DFT results

crystal, space group, method, remark, result, experiment
GaPt6Nb, "P4/mmm, tetragonal", DFT (PBEsol), -, density of states within about 0.2 eV of the Fermi level 0.334 states/eV per atom; shear modulus (Hill average) 95.91 GPa; Young's modulus (Hill average) 256.2 GPa; elastic constant C11 360.9 GPa; elastic constant C12 214.3 GPa; elastic constant C13 208.9 GPa, -
TaCaN2, "I41/amd, tetragonal", r2SCAN+SOC, doubtful: it includes the strain energy of another functional's geometry, formation energy -1.23 eV per atom, "TaCaN2 (R-3m): formation enthalpy -643.7 kJ/mol, or -1.668 eV/atom (powder, high-temperature oxide melt drop solution calorimetry)"